NiCo2Pt (space group No. 123) | HSE06 | net magnetization 1.38 μ_B/atom
K2AgSbO4 (space group I-4) | PBEsol (remark: without LO-TO splitting) | highest phonon wavenumber at q = 0 (without LO–TO splitting) 662 cm-1
RuPt (space group No. 123) | rSCAN | calculated bandgap energy 0.00 eV
ordered Hg0.5Zn0.5S0.5Te0.5 (space group No. 160) | Stillinger-Weber (force field) | volume per atom 26.3 Å³/atom
Na2In2OSe3 (space group C2) | PBEsol | calculated bandgap energy 1.21 eV
Sc2NbB6 (space group No. 191) | HSE06 | calculated bandgap energy 0.00 eV
karelianite (V2O3) | r2SCAN | volume per atom 10.0 Å³/atom [expt.: volume 9.86 Å³/atom (diffraction)]
Ba2CaSrTaNbO9 (space group No. 156) | MACE-MPA-0 (machine-learned potential) | highest phonon frequency at q = 0 for the cell used in the calculation 829.1 cm-1
TiTaMoRu (space group No. 99) | SevenNet-l3i5 (machine-learned potential) | B0 231 GPa
Ti2NbCuAl4 (space group No. 47) | HSE06 | electronic DOS in a window of about ±0.2 eV centered on the Fermi energy 0.308 states/eV per atom
Pt6CuSb (space group No. 225) | PBEsol | softest optical mode frequency at q = 0 (negative if unstable) 27.83 cm-1
PdAuIn2 (space group P4/mmm), at 10 GPa | r2SCAN+SOC | electronic DOS in a window of about ±0.2 eV centered on the Fermi energy 0.247 states/eV per atom | average vF 11.10 10⁵ m/s